Calculated properties

We ran DFT (PBEsol) on tetragonal GaPt2Mg (P4/mmm, #123) and found that its lattice constant a is 4.040 Å, its lattice constant c is 3.623 Å, its density is 13.60 g/cm³ and its mean distance to the nearest neighbour is 2.713 Å. When cubic ZnBa2SeO6 (Fm-3m, #225) is calculated with DFT (r2SCAN), the lowest optical phonon at the zone centre (negative if imaginary) is 127.5 cm⁻¹. We ran PET-OMAD-S (machine-learned potential) on orthorhombic Cu2NaPSe2S2 (Fmm2, #42) and found that its energy of formation is -0.4 eV/atom. When tetragonal Ba4SbTe2Cl (I4/mmm, #139) is calculated with PET-MAD-S 1.6 (machine-learned potential), the energy of formation is -2.1 eV/atom. We ran DFT-LDA on hexagonal Sc2Se (P63mc, #186) and found that its density of states within about 0.2 eV of the Fermi level is 0.958 states/eV per atom. We ran DFT (PBEsol) on hexagonal Cu3Au (P63/mmc, #194) and found that its energy of formation is 0.0 eV/atom. Experimentally, Cu3Au (Pm-3m) has a formation enthalpy of -29 kJ/mol (320 K). We ran DFT (r2SCAN) on orthorhombic AgScBaS2Te (Cmcm, #63) and found that its highest zone-centre vibration of the computed cell is 285.1 cm⁻¹. We ran DFT (r2SCAN) on tetragonal InLu2La (P4/mmm, #123) and found that its elastic Debye temperature is 197.0 K.